Computed values

Measurements on Ag3In (Pm-3m) find a volume of 17.79 Å³/atom (diffraction). Calculations on L12 Ag3In in Pm-3m with PBE yield a mean atomic volume of 18.9 A^3/atom.

With MS2, we obtain for Sn4Ge3Si5 in Cm (+3% biaxial strain in the (100) plane) (remark: doubtful: the gap is so narrow that the bands may be crossed or inverted) a calculated direct band gap of 0.106 eV.

Calculations on Ga3AlP3As in R3m with GW (G0W0@PBE) yield a calculated direct band gap of 2.294 eV.

With PBEsol, we obtain for PtCu3Al8 in C222 (-0.75% biaxial strain in the (001) plane) a maximum distance from Pt to its first-shell neighbors of 2.616 Å and a relative change in the (001) interplanar spacing of 0.623 %.

With r²SCAN, we obtain for NaBaCrF6 in P-31c a net spin moment of 0.33 μB/atom.

Calculations on SrTl in Pm-3m (-1.2% biaxial strain in the (001) plane) with PBEsol yield a lowest zone-center optical phonon frequency (negative if imaginary) of 93.87 cm^-1.

Calculations on a two-dimensional crystal of InNbS3 with PBEsol+SOC (remark: doubtful) yield a work function Φ of 4.32 eV.

With rVV10, we obtain for beta-iron selenide in P4/nmm (remark: not the ground state; doubtful) a lowest zone-center optical phonon frequency (negative if imaginary) of 138.0 cm^-1.

In experiments on Rh (Fm-3m), the bulk modulus is 276 GPa (fcc, 298 K, annealed). With PBE, we obtain for Rh (rhodium) in Fm-3m a B0 of 254 GPa.

Calculations on RuPtIr2Si8 in P2/m (at 2.5 GPa) with PBE yield a DOS within ~0.4 eV of EF of 0.356 states/eV per atom.

Calculations on TiMoN2 in P3m1 with AM05 yield a DOS within ~0.4 eV of EF of 0.398 states/eV per atom.

Calculations on MgZn3Se4 in P3m1 with SevenNet-0 (machine-learned potential) yield a mean atomic volume of 24.5 A^3/atom.

Calculations on Zr5Ge3 in P63/mcm (+3% uniaxial strain along [0001], other dimensions held) with PBEsol yield a DOS within ~0.4 eV of EF of 0.569 states/eV per atom and a uniaxial tensile stress (negative in compression) of 6.792 GPa.

Calculations on Ni3Cd3AlAs in Pmm2 with r²SCAN+rVV10 yield a DOS within ~0.2 eV of EF of 0.355 states/eV per atom.

With PBE, we obtain for FeCo9 in Amm2 (-2% uniaxial strain along [010]) a mean atomic volume of 10.9 A^3/atom.

Calculations on a two-dimensional crystal of Sb2OTe2 (+0.75% biaxial strain in its plane) with PBE+D3(BJ) yield an average electron effective mass of 0.83 m0.